DFT (PBEsol) run on CdHgSe4Zn2 [P3m1, #156] (remark: doubtful: the gap is so narrow that the bands may be crossed or inverted) finished: calculated VBM–CBM gap = 0.13 eV
PW91 run on half-Heusler BiLuPt [F-43m, #216] finished: calculated VBM–CBM gap = 0.00 eV
DFT (PBEsol) run on Li2Mg2O5Pb2 [P-3m1, #164] finished: calculated VBM–CBM gap = 0.27 eV
SCAN run on Pt3Se4Te2 [P-3m1] finished: calculated VBM–CBM gap = 0.00 eV
r2SCAN+rVV10 run on PbPtTh [P-62m, #189], with the lattice vectors of ThCoPb finished: calculated VBM–CBM gap = 0.00 eV
DFT (PBE) run on NiAs2 [C2/c] (remark: doubtful: the k-points may have missed a band edge, or a crossing of bands) finished: calculated VBM–CBM gap = 0.31 eV [experiment: NiAs2 (β, rammelsbergite, marcasite type, Pnnm): band gap = 0.05 eV (ceramic, thermal gap, approximate, from data at 400-500 K, resistivity vs temperature)]
DFT-LDA run on SiGe [P-6m2], +1.6% uniaxial strain along [11-20] finished: calculated VBM–CBM gap = 0.00 eV [experiment: Si0.5Ge0.5 (alloy, amorphous): optical gap = 1.43 eV (film, hydrogenated a-Si,Ge:H, about 50 at.% Ge, magnetron sputtered, Tauc plot)]
PW91 run on HfN4Ti2Zr [Cmmm, #65], under biaxial strain of +3% in the (001) plane finished: calculated VBM–CBM gap = 0.00 eV
DFT (PBEsol) run on K2NiF4-type F4MgRb2, with the lattice vectors of Rb2MnF4 finished: calculated VBM–CBM gap = 6.03 eV
revTPSS run on Al2O6PbSr [P4/mmm, #123] finished: calculated VBM–CBM gap = 0.00 eV
HSE06@PBE run on BiGaO4 [P3121, #152] finished: calculated VBM–CBM gap = 2.40 eV
LAK run on GeO6Si2 [C222, #21], under biaxial strain of -1.5% in the (100) plane finished: calculated VBM–CBM gap = 5.06 eV
GW (G0W0 from PBEsol) run on SnGe2SiO8 [P2/m] finished: calculated VBM–CBM gap = 3.78 eV
revPBE run on CNRuW [Pmn21, #31] finished: calculated VBM–CBM gap = 0.00 eV
hybrid DFT (HSE06) run on SnS [Pnma], -2.4% biaxial strain in the (010) plane, other dimensions held (remark: doubtful: the k-points may have missed a band edge, or a crossing of bands) finished: calculated VBM–CBM gap = 0.93 eV [experiment: unstrained SnS (orthorhombic, Pnma): band gap = 1.08 eV (single crystal, 300 K, indirect, optical absorption)]
hybrid DFT (HSE06) run on AuCl (gold(I) chloride), 2D form, with the lattice vectors of AuBr finished: calculated VBM–CBM gap = 3.46 eV
HSEsol run on AgLiO [I4/mmm, #139], I4/mmm before relaxation finished: calculated VBM–CBM gap = 2.29 eV
BLYP run on WMoS4 [P-6m2] finished: calculated VBM–CBM gap = 0.84 eV [experiment: WMoS4 (alloy, P63/mmc): band gap = 1.4 eV (photoluminescence at ambient conditions)]
DFT (PBEsol) run on BIn3P4 [P-43m, #215], at 1 GPa finished: calculated VBM–CBM gap = 0.46 eV
DFT (PBEsol) run on Cu3Mg2O5 [Imm2, #44] finished: calculated VBM–CBM gap = 0.00 eV
GW (G0W0 from PBE) run on Ba2N2Zn [I4/mmm, #139] finished: calculated VBM–CBM gap = 1.04 eV
DFT (PBEsol) run on CdMg3SSe3 [R3m, #160] finished: calculated VBM–CBM gap = 2.01 eV
DFT (PBEsol) run on AsSbSe3, 2D form finished: calculated VBM–CBM gap = 0.58 eV
hybrid DFT (HSE06) run on CdHgSe2 [P3m1, #156] finished: calculated VBM–CBM gap = 0.32 eV
GW (G0W0 from PBE) run on SnGeSe2 [Pmc21], +2% uniaxial strain along [100] finished: calculated VBM–CBM gap = 0.93 eV
hybrid DFT (HSE06) run on Pb5SSe2Te2 [R3m, #160], +2.4% biaxial (0001) strain at constant perpendicular cell length finished: calculated VBM–CBM gap = 0.94 eV
HSE06@PBE run on O2PbZn [P4mm, #99], at 6 GPa finished: calculated VBM–CBM gap = 2.22 eV
PBE+D3 run on Mg2PCl [R3m] finished: calculated VBM–CBM gap = 0.28 eV
HSE06@PBE run on NaLaO2 [R-3m] finished: calculated VBM–CBM gap = 5.51 eV
HSE06@PBE run on chalcopyrite AgGaS2 [I-42d] finished: calculated VBM–CBM gap = 2.02 eV [experiment: band gap = 2.75 eV (chalcopyrite)]
DFT-LDA run on O5SnW [I4mm, #107] finished: calculated VBM–CBM gap = 1.70 eV
DFT (PBE) run on Fe6Si6Zr [Cmmm, #65], +1.5% strain applied along the [1-100] axis (remark: doubtful) finished: calculated VBM–CBM gap = 0.00 eV